At the MACE-MPA-0 (machine-learned potential) level, TiP-type zirconium monoarsenide shows a cell volume per atom of 20.5 Å³ per atom. Measurements on ZrAs (P63/mmc) find a volume of 20.16 Å³/atom (diffraction).

At the rVV10 level, 1T-platinum disulfide shows a cell volume per atom of 19.1 Å³ per atom. In experiments on PtS2 (P-3m1), the volume is 18.26 Å³/atom (diffraction).

At the LDA level, HfTaZn [Ima2] shows a cell volume per atom of 16.9 Å³ per atom.

At the r²SCAN level, Ti4Bi2Sb5As [Amm2] (+1.2% biaxial strain in the (010) plane) shows a cell volume per atom of 22.1 Å³ per atom.

According to PBEsol, Ti3SnH [Pm-3m] has a cell volume per atom of 14.0 Å³ per atom.

According to PBEsol, FrRbAg2Te2 [C2/m] has a cell volume per atom of 35.2 Å³ per atom.

According to PET-MAD-S 1.6 (machine-learned potential), HfTiRuZn [I4/mmm] has a cell volume per atom of 16.3 Å³ per atom.

At the HSE06 level, Sr8CoIrAu2 [I4/mmm] (remark: doubtful) shows a cell volume per atom of 37.1 Å³ per atom.